Simulation summary

| formula | symmetry | system | theory | remark | calculated band gap [eV] | experiment |
|---|---|---|---|---|---|---|
| tetradymite-type Sb2SeTe2 | - | ε_[11-20] = +1.5%, uniaxial | PBEsol0 | doubtful: the step to a band edge, which was taken from another method's bands, may not hold here | 0.16 | unstrained Sb2SeTe2 (R-3m): band gap = 0.34 eV (296 K, optical transmission) |
| Nb2AsP | Imm2 | - | vdW-DF-cx | - | 0.00 | - |
| rhombohedral NiAl | #166 | - | PW91 | - | 0.00 | NiAl (CsCl structure, Pm-3m): band gap = 0 eV (metallic, no gap) |
| NbSSe | - | sheet, -1.5% biaxial strain in its plane | DFT (LDA) | - | 0.00 | - |